formula & space group & system & method & remark & result & experiment \\
\hline
HfTi & Cm, #8 & - & PBEsol & - & density of states within about 0.2 eV of the Fermi energy 1.040 states/eV per atom & - \\
Al$_{2}$LaO$_{6}$Ti & I-42m, #121 & keeping the LaYAl$_{2}$O$_{6}$ lattice & LDA & - & largest single-site spin moment (m$_{max}$) 1.031 μB & - \\
Ga$_{2}$O$_{3}$ & R-3, #148 & [0001] axis strained uniaxially by +1.2% & SevenNet-0 (machine-learned potential) & - & cell volume per atom 11 Å^3/atom & unstrained Ga2O3 (C2/m): volume = 10.44 Å³/atom (273 K, diffraction) \\
Ta3NbO10 & Pm & +1.5% uniaxial strain along [001], other dimensions held & PBE & - & mean nearest-neighbour (NN) spacing 1.945 Å; shortest bond length from O to its first coordination sphere 1.873 Å; longest center-to-vertex distance in the O coordination polyhedron 2.248 Å & - \\
CuNiPt$_{2}$ & P-6m2, #187 & - & EAM (force field) & - & cell volume per atom 13 Å^3/atom & - \\
IrPt$_{7}$Si$_{8}$ & Pm, #6 & biaxial ε$_{∥}$ = +1.5%, (100) plane & MACE-MPA-0 (machine-learned potential) & - & E$_{strained}$ − E$_{unstrained}$ 6.925 meV/atom; average in-plane stress (tensile positive) 4.785 GPa & - \\
HInO2 & Pmn21 & -3.6% biaxial strain in the (001) plane & r2SCAN+D4 & - & cell volume per atom 10 Å^3/atom & unstrained HInO2 (Pmn21): volume = 9.80 Å³/atom (diffraction) \\
BiKTe$_{2}$ & R-3m, #166 & biaxial ε$_{∥}$ = -0.8%, (0001) plane & PBE & doubtful & one-third of the trace of the high-frequency dielectric tensor 11.37; orientationally averaged refractive index in the long-wavelength limit 3.372 & - \\
Zr2Ti3N5 & C2/m & - & PBE & - & theoretical E$_{gap}$ 0.0 eV & - \\
Cu$_{8}$S$_{7}$Se & P3m1, #156 & - & LDA & - & cell volume per atom 17 Å^3/atom & - \\
PtS2 & Fd-3m & on the lattice of SnS2 & PBE & - & minimum optical phonon frequency ω$_{min}$ at the Γ point (imaginary modes negative) 92.93 cm-1 & - \\
Hf$_{7}$V & P-6m2, #187 & biaxial ε$_{∥}$ = +1%, (0001) plane & PET-OMAD-S (machine-learned potential) & - & E$_{strained}$ − E$_{unstrained}$ 1.939 meV/atom; average in-plane stress (tensile positive) 1.515 GPa & - \\
Ga3SbAs2 & P3m1 & - & PBEsol & - & theoretical E$_{gap}$ 0.0 eV & - \\
Mo$_{3}$N$_{8}$Ta$_{4}$W & C2/m, #12 & biaxial ε$_{∥}$ = +2.25%, (010) plane & r2SCAN & - & a 11.84 Å; cell length b 5.730 Å; unit-cell parameter c 5.043 Å; ρ$_{calc}$ 12.70 g cm⁻³; mean nearest-neighbour (NN) spacing 2.216 Å; shortest bond length from Mo to its first coordination sphere 2.225 Å & - \\
Hf2CoNi3Si4 & C222 & -3% uniaxial strain along [100], other dimensions held & PBEsol & - & density of states within about 0.2 eV of the Fermi energy 0.574 states/eV per atom; spin polarization P close to the Fermi level 6.74 %; largest single-site spin moment (m$_{max}$) 0.319 μB; σ (uniaxial, tension positive) -10.27 GPa & - \\
Fe$_{2}$O$_{3}$ & R-3c, #167 & biaxial ε$_{∥}$ = +1.5%, (10-10) plane & WC & - & net magnetic moment μ 0.4 μB per atom & unstrained Fe2O3 (γ (cubic, spinel type), Fd-3m): saturation moment per atom = 0.478 μB (at saturation) \\